Computed values

SnSiO3 (Cm); PW91; calculated band gap E_g: 0.00 eV
ordered Zr0.5Ti0.5 (Pm-3m), at the lattice parameters of ZrRh; r²SCAN; calculated band gap E_g: 0.00 eV
cesium gold gallium chloride (Cs2AuGaCl6) (Fm-3m); AM05; calculated band gap E_g: 0.00 eV
mercury gallium sulfide (HgGa2S4) (Ama2), +2.4% isotropic strain within the (001) plane; HSE06@PBE; calculated band gap E_g: 1.58 eV; vs experiment: unstrained HgGa2S4 (I-4): band gap 2.84 eV
zinc tantalum oxide (Zn4Ta2O9) (P-3c1), -0.5% isotropic strain within the (0001) plane; LDA; calculated band gap E_g: 2.98 eV
zinc-blende AlSb, +3% (111) biaxial strain, out-of-plane dimension fixed; PBE; calculated band gap E_g: 0.70 eV; vs experiment: unstrained AlSb (F-43m): band gap 1.65 eV (indirect)
SnWTe8 (P422); HSE06 (remark: doubtful: the step to a band edge, which was taken from another method's bands, may not hold here); calculated band gap E_g: 0.00 eV
MgZn6O7 (C2/m); HSE06; calculated band gap E_g: 2.81 eV
ordered Ge0.5Si0.5CrTe3 (R3); revPBE; calculated band gap E_g: 0.46 eV
SnSiO4 (F-43m); PBE0@PBE; calculated band gap E_g: 5.66 eV
zinc titanium oxide (ZnTiO3) (R3c), at the lattice parameters of ZnZrO3; PBEsol; calculated band gap E_g: 3.04 eV; vs experiment: unstrained ZnTiO3 (R-3): band gap 3.1 eV
ordered LiTa0.5Nb0.5O3 (R-3), uniaxial strain ε = -3.6% along [0001]; HSE06@PBE; calculated band gap E_g: 4.78 eV
barium strontium tungsten oxide (Ba2SrWO6) (R-3); HSE06; calculated band gap E_g: 4.46 eV
NaLaTi2O6 (Pmm2), at 10 GPa; HSEsol; calculated band gap E_g: 3.60 eV
calcium indium silicide (CaIn2Si2) (P4mm), uniaxial strain ε = +1% along [001]; PBEsol; calculated band gap E_g: 0.00 eV
zirconium titanium tin sulfide (ZrTi2SnS8) (C2/m), +3% [100] uniaxial strain, lateral dimensions fixed; PBE+D3(BJ); calculated band gap E_g: 0.00 eV